PET-OMat-S+D3(BJ) (machine-learned potential) run on orthorhombic magnesium silicon nitride(1 0 0) surface [Pna21], 10.6-Å-thick slab finished: surface energy = 2.33 J/m2
DFT-PBEsol run on platinum(0 0 1) surface, 13.7-Å-thick slab finished: work function = 5.79 eV; vs measured: Pt (Fm-3m): work function = 5.65 eV (photoelectric effect and contact potential difference)
PET-OMat-S (machine-learned potential) run on B2 Co1 Ni3 [Fmm2] finished: shear modulus (Hill average) = 100.9 GPa, Young's modulus (Hill average) = 267.6 GPa, Poisson's ratio (Hill average) = 0.326
PBE+D3(BJ) run on sodium nitrite [Imm2], neutral sodium self-interstitial, 32 atoms per supercell, pure elements as reference (remark: doubtful: it includes the strain energy of another functional's geometry) finished: formation energy = 0.00 eV
DFT-PBE run on Bi1 Ge1 Sb1 Te4 [R3m], two-dimensional crystal, N = 2 layers (remark: doubtful) finished: electron affinity = 4.13 eV
DFT-PBE run on Al1 Ga1 La1, thin film exposing the (100) face, thickness ≈ 13 Å, indices referred to the ordered cell, In substituted for the outermost Al finished: work function = 3.29 eV
DFT (LDA) run on S6 Sn2 Ti1 [C2/m], two-dimensional crystal, 1L finished: cleavage energy = 0.24 J/m2
PBE+D3(BJ) run on Pt1 S3 Se1 Ta1 [P3m1], chlorine-on-sulfur substitution (site 2 of 3), site fraction 1/12 finished: substitution energy = 0.76 eV
DFT-PBE run on NiAs-type CrSb [P63/mmc], (10-10) surface, 13.7 Å film finished: density of states within about 0.2 eV of the Fermi level = 0.465 states/eV per atom, spin polarisation near the Fermi level = 44.01 %, largest spin moment on one atom = 3.516 μB
DFT-PBE run on MoWTe4, sheet finished: lattice constant a = 3.476 Å, lattice constant b = 6.331 Å, mean distance to the nearest neighbour = 2.748 Å, height between the outermost atoms = 4.153 Å, mean distance from Mo to its 8 nearest neighbours = 2.798 Å, mean distance from W to its 8 nearest neighbours = 2.795 Å
DFT-PBEsol run on zircon-type hafnium orthosilicate(1 1 0) surface, 11.6-Å-thick slab finished: ionization energy = 7.92 eV
rSCAN run on AlB2-type tantalum diboride(11-20) surface, 4.6-Å-thick slab (remark: doubtful: it includes the strain energy of another functional's geometry) finished: surface energy = 2.64 J/m2
EAM (force field) run on Al2 Cu1(1 1 0) surface [Immm], 4.5-Å-thick slab finished: surface energy = 1.17 J/m2
DFT-PBE run on ruthenium aluminide, thin film exposing the (110) face, with a thickness of about 12 Å finished: density of states within about 0.2 eV of the Fermi level = 0.888 states/eV per atom
PW91+SOC run on bcc antimony finished: density of states within about 0.4 eV of the Fermi level = 0.657 states/eV per atom
DFT-PBEsol run on Al1 Cu1 [R-3m], zinc-on-aluminum substitution, site fraction 1/16 finished: density of states within about 0.4 eV of the Fermi level = 0.313 states/eV per atom
DFT-PBE run on rhodium silicide(0 1 0) surface [P21/c], 9.2-Å-thick slab finished: surface energy = 1.70 J/m2
DFT (LDA) run on rutile-type silicon dioxide(1 0 0) surface, 10.5-Å-thick slab finished: ionization energy = 8.72 eV; vs measured: SiO2 (amorphous): ionisation energy = 9.4 eV
SevenNet-l3i5 (machine-learned potential) run on ordered In0.5Ga0.5P0.25Sb0.75 [R3m] finished: elastic constant C44 = 15.42 GPa, Poisson's ratio (Hill average) = 0.313, Vickers hardness (empirical estimate) = 2.360 GPa
DFT-r2SCAN run on α-tungsten(VI) oxide(1 0 0) surface [P4/ncc], 7.9-Å-thick slab (remark: doubtful: it includes the strain energy of another functional's geometry) finished: surface energy = 0.98 J/m2
HSE06@PBE run on Ba1 Cd1 F1 Sb1(1 0 0) surface [P4/nmm], 7.0-Å-thick slab finished: ionization energy = 3.52 eV
PBE+D3(BJ) run on In2AlSb2As [P3m1], neutral H interstitial, 24-atom cell finished: calculated gap between filled and empty levels = 0.000 eV
optB88-vdW run on Janus PtSSe [P3m1], neutral vacant platinum site, 27 atoms per supercell, pure elements as reference (remark: doubtful: it includes the strain energy of another functional's geometry) finished: formation energy = 2.16 eV
PET-OMat-S (machine-learned potential) run on Ni2 Pd1(0 1 0) surface [Immm], 7.0-Å-thick slab finished: surface energy = 2.05 J/m2